First-principles data

Within DFT-r2SCAN, the (001) surface of Br4 Cl2 Hf1 In2 (#12) (17.9 Å thick layer) is found to have a specific surface energy of 0.05 J/m2.
Within DFT-HSE06, Ti4C3O (Pm-3m) is found to have an electronic DOS in a window of about ±0.4 eV centered on the Fermi energy of 0.241 states/eV per atom.
Within DFT-r2SCAN, the (111) surface of Sb1 Ti3 (#221) (9.5 Å thick layer) is found to have an electron work function of 4.12 eV.
Within DFT-HSE06, the (100) surface of Ca2Au2Al (C2/c) (9.8 Å film) is found to have an electronic DOS in a window of about ±0.2 eV centered on the Fermi energy of 0.380 states/eV per atom.
Within DFT-HSE06, F substituting for O in a sheet of Pb2CdO2I2 (1 in 10) is found to have a computed width of the largest electronic gap close to EF of 3.382 eV and a computed energy gap between occupied and unoccupied states of 0.000 eV.
Within PET-MAD-S 1.6 (machine-learned potential), the (11-20) surface of Hf2CSb (R-3m) (6.8 Å film) is found to have a specific surface energy of 2.01 J/m2.
The (11-20) surface of Ge1 La3 S2 (#164) (6.4 Å thick layer) was studied in DFT (LDA), where its electron work function equals 3.11 eV.
Within HSEsol, In substituting for V in LaVO4 (P21/c) (25% In) is found to have a computed width of the largest electronic gap close to EF of 2.483 eV, a computed energy gap between occupied and unoccupied states of 2.483 eV, a total spin magnetic moment of the cell of 2 Bohr magnetons and a maximum site-projected spin moment of 0.809 Bohr magnetons. When undoped LaVO4 (monoclinic monazite, P21/c) is measured, the band gap is 3.5 eV (powder).
Within DFT-r2SCAN, Cu1 Ga1 O8 Sn3 (#8) is found to have an electronic DOS in a window of about ±0.4 eV centered on the Fermi energy of 0.375 states/eV per atom.
V(Cs)⁰ in Cl4 Cs2 F2 Se1 (#139) (36-atom cell, chemical potentials of the pure elements) was studied in r2SCAN+D4, where its formation energy equals 5.57 eV.
A neutral Te vacancy in V3Te2 (I4/mmm) (25-atom cell, Te-rich) was studied in DFT (LDA) (remark: doubtful: it includes the strain energy of another functional's geometry), where its formation energy equals 1.57 eV.
Rh(Zr) in tetragonal zirconia (1-in-16 replacement) was studied in DFT-r2SCAN, where its total spin magnetic moment of the cell equals 1 Bohr magnetons and its maximum site-projected spin moment equals 0.613 Bohr magnetons.
Within DFT-PBEsol, the (001) surface of Cu3 Hf1 Zr1 (#63) (8.4 Å thick layer) is found to have a specific surface energy of 2.08 J/m2.
Within HISS, Ga1 In1 Ti2 (#123) is found to have an electronic DOS in a window of about ±0.4 eV centered on the Fermi energy of 0.459 states/eV per atom.
Within SevenNet-l3i5 (machine-learned potential), Co2 Ge1 Hf1 Si1 (#63) is found to have a K0 of 179 GPa.
Cd1 Ir7 V8 (#12) (well-separated dopants) was studied in DFT-PBEsol, where its electronic DOS in a window of about ±0.4 eV centered on the Fermi energy equals 0.931 states/eV per atom.
Ga(In)⁰ (site 4 of 4) in Al2 As7 Ga1 In4 (#160) (42-atom simulation cell) was studied in r2SCAN0, where its computed width of the largest electronic gap close to EF equals 1.575 eV and its computed energy gap between occupied and unoccupied states equals 1.575 eV.
Hf(Nb) in Nb1 Te5 (#63) (1-in-6 replacement) was studied in TM (remark: doubtful: the cells may differ in a second way, such as a distortion that only some of them made, so their differences needn't come from the stated change), where its electronic DOS in a window of about ±0.4 eV centered on the Fermi energy equals 0.367 states/eV per atom.
The (100) surface of In5 Nb2 (#127) (10.0 Å thick layer) was studied in OFR2, where its electron work function equals 4.11 eV.
Al substituting for Ge (site 2 of 2) in Ge2Bi2Te5 (R3m) (1 in 8) was studied in rVV10, where its ΔE_sub equals 0.06 eV.
Within DFT-HSE06, Ge(As) (site 2 of 3) in As3 In6 N2 P1 (#1) (1-in-6 replacement) is found to have a ΔE_sub of 1.31 eV.
Mn substituting for Ag in Ba2RhAgN (P4/mmm) (1 in 6) was studied in GAM, where its electronic DOS in a window of about ±0.4 eV centered on the Fermi energy equals 0.538 states/eV per atom, its spin polarisation in the vicinity of the Fermi level equals -14.13 %, its total spin magnetic moment of the cell equals 4.489 Bohr magnetons and its maximum site-projected spin moment equals 4.395 Bohr magnetons.
The (110) surface of Ba1 Ca8 Sr4 (#12) (10.3 Å thick layer) was studied in DFT-HSE06, where its electronic DOS in a window of about ±0.2 eV centered on the Fermi energy equals 1.069 states/eV per atom.
Ru(Ge) in cubic indium germanate (1-in-8 replacement) was studied in DFT-HSE06 (remark: doubtful: differences from other cells or methods may come from unequal k-meshes, smearings or other settings), where its maximum site-projected spin moment equals 1.377 Bohr magnetons.